Calculated properties

Crystal, Space group, Functional, Calculated energy band gap [eV], lab value
CuAuAs2Te2, P21/c, r2SCAN+rVV10, 0.43, -
BAsO₃, R3c, hybrid DFT (HSE06), 5.45, -
Al₂MgS₄, R3̄m, r2SCAN+rVV10, 2.45, "Al2MgS4 (Pnma): optical gap 4.33 eV (at 13 K, by optical absorption, on a single crystal)"
Sc₂B₂N, R3̄m, DFT (r2SCAN), 0.00, -
BeAl2C2, R3m, GW (G0W0@r2SCAN), 1.85, -
ZnNaAsS₄, I4̄, DD-RSH-CAM with spin-orbit coupling, 4.23, -
Ga₃In₂O₆N, P3m1, hybrid DFT (HSE06), 1.90, -
LiCdGa3As4, P-43m, hybrid DFT (HSE06), 0.70, -